Computed values

formula & symmetry & functional & result & measured \\
\hline
w-BN & - & DFT (r2SCAN) & cell volume per atom 5.9 Å3/atom & BN (F-43m): volume 5.91 Å³/atom (diffraction) \\
TaTiSi4 & F222 & DFT (PBE) & cell volume per atom 14.4 Å3/atom & - \\
Nb2Ru3 & R-3m & RPBE & formation energy 0.10 eV atom⁻¹ & - \\
WCdMg2Se6 & Imm2 & DFT (LDA) & cell volume per atom 28.8 Å3/atom & - \\